Experimentally, TaC (Fm-3m) has a volume of 11.04 Å³/atom (diffraction).
Q: What does DFT-PBEsol give for rock-salt TaC?
A: The volume is 10.9 Å³/atom.

Task: estimate the DFT-PBEsol result for ordered Mg2Hf0.5Ti0.5O4 (P2221).
Answer: volume 11.2 Å³/atom

As measured, Ca2SiO4 (P21/c) has a volume of 12.32 Å³/atom (diffraction).
Q: What does MACE-MPA-0 (machine-learned potential) give for Ca2SiO4 (P63mc)?
A: The volume is 14.4 Å³/atom.

Task: estimate the DFT (r2SCAN) result for In5BN6 (P3m1).
Answer: volume 14.2 Å³/atom

Q: What does DFT (LDA) give for Hf2NSe (Pmm2)?
A: The volume is 15.0 Å³/atom.

Q: What does rev-vdW-DF2 give for YGe2SbTe5 (P3m1)?
A: The volume is 30.3 Å³/atom.

Q: What does PBE+D3(BJ) give for SiCO4 (Cmmm)?
A: The volume is 7.8 Å³/atom.

In experiments on ZnTe (F-43m), the volume is 28.22 Å³/atom (diffraction).
Task: estimate the DFT (r2SCAN) result for ZnTe (P6422).
Answer: volume 25.7 Å³/atom

Q: What does SevenNet-0 (machine-learned potential) give for In2PAs (P3m1)?
A: The volume is 27.9 Å³/atom.

Q: What does GFN1-xTB (tight binding) give for ordered MoS0.5Se1.5 (P-3m1) (-1.6% (0001) biaxial strain) (remark: doubtful: it relaxed to a cell whose proportions differ from the given one's by over 8%)?
A: The volume is 19.1 Å³/atom.

Task: estimate the DFT-PBE result for ordered AlAs0.5P0.5 (P3m1).
Answer: volume 22.2 Å³/atom

Task: estimate the DFT-PBE result for Ta5W2C7 (R-3m).
Answer: volume 11.0 Å³/atom

In the lab, unstrained CoFe (Pm-3m) shows a volume of 11.66 Å³/atom (diffraction).
Q: What does MACE-MPA-0 (machine-learned potential) give for CoFe (Pmm2) (-2% (001) biaxial strain)?
A: The volume is 11.3 Å³/atom.

When Sb (R-3m) at ambient pressure is measured, the volume is 30.14 Å³/atom (diffraction).
Q: What does PET-OMat-S (machine-learned potential) give for rhombohedral Sb (R-3m) (at 1.5 GPa)?
A: The volume is 30.8 Å³/atom.

Q: What does DFT (r2SCAN) give for TiGa (P4/nmm)?
A: The volume is 16.3 Å³/atom.

Task: estimate the r2SCAN+D3(BJ) result for sulvanite-type Cu3TaSe4 (P-43m) (+2.4% strain applied along the [111] axis).
Answer: volume 22.3 Å³/atom

Task: estimate the DFT-PBEsol result for Sr2AlVO6 (Fm-3m).
Answer: volume 10.9 Å³/atom

Task: estimate the DFT-PBE result for ordered Ga0.75Al0.25N (Cm).
Answer: volume 11.5 Å³/atom

Task: estimate the DFT (LDA) result for ZrSSe (P3m1).
Answer: volume 22.4 Å³/atom

Q: What does rev-vdW-DF2 give for TaWS2Te2 (Cm) (+3% strain applied along the [010] axis)?
A: The volume is 22.3 Å³/atom.

Q: What does r2SCAN+rVV10+SOC give for CuAu-I ordered In0.5Ga0.5As?
A: The volume is 25.2 Å³/atom.

Task: estimate the EAM (force field) result for CoAu2Cu (C2/m) (at 6 GPa).
Answer: volume 13.8 Å³/atom

Q: What does DFT (r2SCAN) give for HfGeSi2O8 (P3)?
A: The volume is 18.6 Å³/atom.

Task: estimate the GFN1-xTB (tight binding) result for B8N7Sb (Fmm2).
Answer: volume 10.2 Å³/atom